At the r2SCAN on r2SCAN+rVV10 geometries level, a surface O atom (bonded to 2 La, and to Hf of the adsorbate; 1.1 Å above the adsorbate-free surface's top heavy atom) beside the adsorbed product of the step Hf(NMe2)4 → Hf(NMe2)3* + NMe2* on bare hexagonal La2O3(0001) (coverage 0.83 per nm²) (remark: the product may have lower forms; a little less sure, as it converged slowly) shows a Q_Bader of O (final state, incl. core-hole charge) of -0.80 e.
At the rev-vdW-DF2 level, the reaction MoCp2Cl2* + BH2* → MoCp2Cl* + BH2Cl* on Mo(110) (remark: this method puts whole depositions too far uphill) shows a ΔE of reaction with adsorbates at infinite separation of -2.37 eV.
At the HSE06 on r2SCAN geometries level, an In atom (neighbours O at 2.06, 2.09, 2.28, 2.37 and 2.39 Å; H at 1.91 Å; nearest metal Zn at 3.15 Å; 1.91 Å from the defect) at an O vacancy holding one H (charge +1; as H on metal; the missing O was bonded to 2 In and 1 Zn; nearest metals In at 2.1 Å, In at 2.1 Å, Zn at 2.7 Å, Zn at 3.6 Å and Zn at 3.6 Å) in low-density a-InGaZnO4 (ρ = 5.53 g/cm³) (remark: such values missed their lab check, which had only other elements; a learned potential made the glass; the sign means little, as η is near 1) shows a ¹¹⁵In C_Q of -249 MHz and an EFG asymmetry parameter η of 1.
According to ωB97M-V//ωB97X-D3(BJ), gas-phase cleavage of MgI(NH2)⁺ into MgI and NH2 with charge retention on NH2 (remark: not checked against measurements) has a reaction energy for dissociation at 0 K of 5.86 eV.
At the HSE06-D3(BJ)//r2SCAN+rVV10 with a ωB97M-V cluster correction level, the reaction O-H* + MoO2Cl2 → O-MoO2Cl* + HCl (first ligand exchange) on Ge(100)-(2×1), with one OH and one H on each dimer, and every OH on the same side of the row (1.28 nm² cell) (remark: not checked against measurements) shows an adsorption energy of the reactant before it reacts (negative values mean binding) of -1.32 eV, an E_rxn (separated products vs. separated reactants) of -0.61 eV, a reaction energy to the adsorbed product state, referenced to the separated reactants, before desorption of -0.84 eV and an energy needed to release the adsorbed product into the gas phase of 0.23 eV.
According to r2SCAN+rVV10, polar orthorhombic (Pca21) HfO2 with Mg on 3.12% of the cation sites and compensating vacancies on 1.56% of the O sites ((111) film at 0% biaxial strain, one quasi-random Hf31MgO63 cell, uniform polarization reversal with oxygen crossing the cation planes, through Pbcm) (remark: not checked against measurements) has an energy barrier to polarisation reversal, ΔEb of 162.1 meV per formula unit, an energy of the switched state relative to the initial state, with the dopant sites unchanged of 0.0 meV per formula unit, a ferroelectric polarization Ps along c, half of the total reversal 2P_s of 66.9 μC/cm2 and a spontaneous polarization Ps perpendicular to the film plane of 39.0 μC/cm2.
According to r2SCAN+rVV10, HNMe2 adsorbed on amorphous HfO2 with 6.7 OH per nm² (molecular adsorption, coverage 0.84 nm⁻²) (remark: one small patch, and a learned potential made the glass) has a net Bader charge of the adsorbate of 0.06 e and a vacuum level shift ΔE_vac due to adsorption of -0.40 eV.
According to HSE06 on r2SCAN geometries, an O atom (bonded to 1 In and 2 Ga; 2.94 Å from the defect) at an O vacancy (charge 0; the missing O was bonded to 1 In and 2 Ga; nearest metals Ga at 1.5 Å, Ga at 1.5 Å, In at 2.3 Å, Ga at 2.7 Å and Ga at 3.5 Å) in amorphous 2:3:1 indium-gallium-zinc oxide (remark: such values missed their lab check; a learned potential made the glass) has an oxygen-17 quadrupolar coupling C_Q of 4.62 MHz.
According to PBEsol, wurtzite AlN co-doped with Mg (8.33% of cation sites) and Ta (4.17% of cation sites) (cell and ions relaxed to zero stress, one Al42Mg4Ta2N48 SQS cell, single ferroelectric domain) (remark: not checked against measurements) has a C11 of 344 GPa, a C12 of 133 GPa, a C13 of 112 GPa, a C33 of 299 GPa and a C44 of 103 GPa.
According to HSE06 on r2SCAN+rVV10 geometries, an isolated slab with 8 metal-atom layers built from bulk P42/nmc ZrO2 in the (112) orientation (hkl in the 3.6 × 3.6 × 5.2 Å cell setting, NH-for-O substitution at 3 per 37 Å² on each face) (remark: this method missed its lab check; sensitive to the arrangement of H; the k-mesh can miss a band edge) has an ionization energy from the bulk VBM averaged over both surfaces of 6.18 eV.
According to RPBE, a pseudomorphic Nb film on Ir(111) (remark: the same calculation in r2SCAN+rVV10 missed its lab check on wetting) has an energy change per atom on transferring metal from its unstrained bulk to monolayer 1 (negative when it wets) of -0.09 eV, a ΔEf (ML 2) per atom vs. unstrained bulk metal of 0.20 eV, a ΔEf (ML 3) per atom vs. unstrained bulk metal of 0.37 eV, a Δγ for the first monolayer, bulk-metal reference of -0.21 J m-2, an average energy per atom to desorb the whole first monolayer as free atoms of 6.47 eV and a burial energy per atom of the first monolayer, below the substrate's top layer of -0.90 eV.
According to DD-RSH-CAM, Na on Al's site in zinc-blende AlAs (space group F-43m) has a (+1/0) defect level above the top of the valence band of 0.48 eV, a (+1/0) defect level below the bottom of the conduction band of 1.76 eV, a (0/-1) defect level above the top of the valence band of 0.74 eV, a (0/-1) defect level below the bottom of the conduction band of 1.50 eV, a (-1/-2) defect level above the top of the valence band of 1.09 eV and a (-1/-2) defect level below the bottom of the conduction band of 1.14 eV.
At the ωB97M-V//ωB97X-D3(BJ) level, the gas-phase dissociation MoMeCl3⁻ → MoCl3⁻ + CH3 (remark: not checked against measurements) shows a reaction energy for dissociation at 0 K of 2.14 eV.
According to RPBE//rev-vdW-DF2, the reaction Ta(NH3)Cp(CO)2* → Ta(NH3)Cp(CO)* + CO* on N-terminated ε-TaN(10-11) (remark: this method puts whole depositions too far uphill; a bond is so stretched that an adsorbate may be little more than its pieces; a pose with a barely broken bond is lower) has a ΔE of reaction with adsorbates at infinite separation of 0.20 eV.
At the HSE06 on r2SCAN geometries level, a hydroxyl's O at interstitial H (charge +1) in amorphous In-Ga-Zn oxide (In:Ga:Zn = 10:1:1) (remark: such values missed their lab check; a learned potential made the glass; some sites aren't minima in HSE06; some sites include a lasting rearrangement of the glass) shows a size of the quadrupole coupling C_Q of ¹⁷O (mean over the 7 sites where it's bonded to 3 In) of 5.19 MHz.
According to scalar-relativistic CCSD(T), an isolated neutral N–Ne atom pair (CM-frame energies, classical scattering off the repulsive wall of the lowest electronic state found) (remark: not checked against measurements) has a MTCS at 100 eV of 1.44 Å², a MTCS at 300 eV of 0.769 Å², a MTCS at 1000 eV of 0.323 Å² and a MTCS at 3000 eV of 0.111 Å².
At the HSE06 level, a defect pair of a vacancy on the oxygen sublattice and a vacancy on the oxygen sublattice in sinoite (N2OSi2) (charge +1, spin 1/2, about Cs symmetry, nucleus: N with 3 Si at 1.70 to 1.75 Å, 1.7 Å from the atom with the most spin, mean of 2 alike) (remark: this charge is never the stable one) shows a nitrogen-14 hyperfine interaction tensor eigenvalue closest to zero of 14.3 MHz, a principal component of A(¹⁴N) with the second-largest magnitude of 14.5 MHz, an A(¹⁴N) principal value (largest in magnitude) of 23.0 MHz and a core-polarization contribution to the ¹⁴N isotropic hyperfine coupling constant of -2.45 MHz.
According to r2SCAN, a freestanding 1.04-nm-diameter nanowire oriented along the [110] direction of cubic W (space group Im-3m) (resolved by projection on spheres around the atoms, axial current, 300 K, 24 atoms in the 1D unit cell) (remark: magnetic here, unlike the bulk, perhaps spuriously) has a proportion of the total ballistic conductance G_bal on atoms with reduced coordination of 85.0 %.
According to TASK on r2SCAN geometries, InP (F-43m) with Si replacing 1.56% of the P atoms (3.1×10²⁰ cm⁻³) (regular array of uncharged dopant atoms, r2SCAN+rVV10-optimized cell of the undoped host, spin-orbit effects omitted) (remark: not checked against measurements) has a distance of EF below the VB edge of 0.105 eV and an E_CBM − EF of 1.844 eV.
According to LAK ΔSCF on r2SCAN geometries, a hydroxyl's O at interstitial H (charge -1; with two electrons trapped on metals) in amorphous 4:1:1 indium-gallium-zinc oxide (remark: a learned potential made the glass; without the cell's charged background, about 0.2 eV higher per unit of positive charge; some sites may ionize in a larger cell; some sites aren't minima in HSE06; some sites include a lasting rearrangement of the glass; most sites are probably less stable than at charge +1) has an O 1s XPS binding energy shift from the oxygen average of the defect-free film, mean of the 3 sites coordinated to 1 In and 1 Ga of 1.60 eV.
Measurements on VSi2 (P6222) find a formation enthalpy of -112 kJ/mol, or -0.388 eV per atom (give or take 0.021, by high-temperature calorimetry). At the optB88-vdW//rev-vdW-DF2 level, C40 VSi2 (space group P6222) shows an enthalpy of formation of -0.32 eV per atom.
According to r2SCAN, Lu-substituted wurtzite AlN (8.33% cation-site substitution) ((0001) film, +1% epitaxial strain, one Al44Lu4N48 SQS supercell) (remark: not checked against measurements) has an ε11^S (static, ⊥ c) of 8.38 and a low-frequency dielectric constant for E ∥ c, clamped cell of 10.23.
According to r2SCAN+rVV10, single Se vacancy in a freestanding 1T-PtSe2 monolayer (remark: depends on the cell's size; not checked against measurements) has a formation energy in the neutral charge state (μ_Se from bulk Se) of 2.07 eV, a formation energy in charge state 0 with the chemical potentials at the Pt-rich limit of 1.53 eV and a formation energy in charge state 0 with the chemical potentials at the Se-rich limit of 2.07 eV.
At the DD-PBE0 on HSE06 geometries level, interstitial nitrogen in β-Ga2O3 (charge +1, spin 1, about Cs symmetry, nucleus: Ga with 5 O at 1.91 to 2.09 Å and 1 N at 2.04 Å, 2.04 Å from the atom with the most spin, mean of 2 alike) shows a site spin magnetisation (Voronoi-cell integration) of 0.037 electrons.